compound & symmetry & system & experiment & functional & remark & result \\
\hline
GaMgPt2 & P63/mmc & - & - & r²SCAN+SOC & doubtful: it includes the strain energy of another functional's geometry & formation enthalpy -0.7 eV/atom \\
Ga4Nb5 & P63/mcm & silicon on the gallium site (Si_Ga) (9-fold site), on 1 of 16 sublattice sites & - & DFT (r2SCAN) & - & lattice constant a 7.950 Å; unit-cell parameter c 5.430 Å; average distance from the impurity site to the 9 nearest atoms 2.750 Å; volume change per atom -0.352 % \\
cinnabar-type HgO & - & arsenic on the mercury site (As_Hg), on 1 of 12 sublattice sites & - & rVV10 & - & substitutional energy -0.9 eV \\
Sr3Mn2O7 & I4/mmm & neutral Mn vacancy, 48-atom cell & - & DFT (r2SCAN) & not the ground state & total spin magnetic moment of the cell 17.09 μB; highest spin magnetic moment among all atomic sites 2.551 μB \\
Al3Mg3Zn & P63/m & - & - & hybrid DFT (HSE06) & doubtful & DOS near EF (about ±0.4 eV) 0.327 states/eV per atom \\
NiTi & Pnma & - & - & r²SCAN+rVV10 & - & DOS near EF (about ±0.2 eV) 0.744 states/eV per atom \\
Pd2Sc2Sn(0001) & R-3m & 4.9-Å-thick slab & - & DFT (PBEsol) & - & WF 3.0 eV \\
AgBa2Cu & R3m & - & - & DFT (PBEsol) & - & formation enthalpy -0.1 eV/atom \\
double perovskite BiCl6Cs2Na & - & neutral native bismuth interstitial (Bi_i), 30-atom host supercell & undoped BiCl6Cs2Na (Fm-3m): optical gap = 3.42 eV (UV-vis absorption) & r²SCANh & - & theoretical largest spacing between adjacent energy levels near the Fermi level 2.475 eV; theoretical energy separation between the highest filled and lowest empty states 0.000 eV \\
KGeTe$_3$ & P$\bar{1}$, #2 & Rb atom occupying a K lattice site, substitution level 1/6 & - & DD-r²SCANH & - & theoretical largest spacing between adjacent energy levels near the Fermi level 1.331 eV; theoretical energy separation between the highest filled and lowest empty states 1.331 eV \\
Cs3CuRb2Sb2 & R-3m & neutral cesium vacancy (V_Cs) (next to 2 Cs, 6 Rb and 6 Sb), 32-atom host supercell & - & DFT (PBEsol) & - & theoretical largest spacing between adjacent energy levels near the Fermi level 0.967 eV; theoretical energy separation between the highest filled and lowest empty states 0.000 eV \\
AlGa2N2P & P3m1 & - & - & TM & - & DOS near EF (about ±0.4 eV) 0.100 states/eV per atom \\